formula  symmetry  case  functional  calculated E_g [eV]  lab value
hexaindium heptasulfide  P2_1/m, #11  under biaxial strain of -1.5% in the (010) plane  DFT-PBEsol  0.00  unstrained In6S7 (P21/m): band gap 0.64 eV (single crystal, electrical conductivity and Hall coefficient against temperature)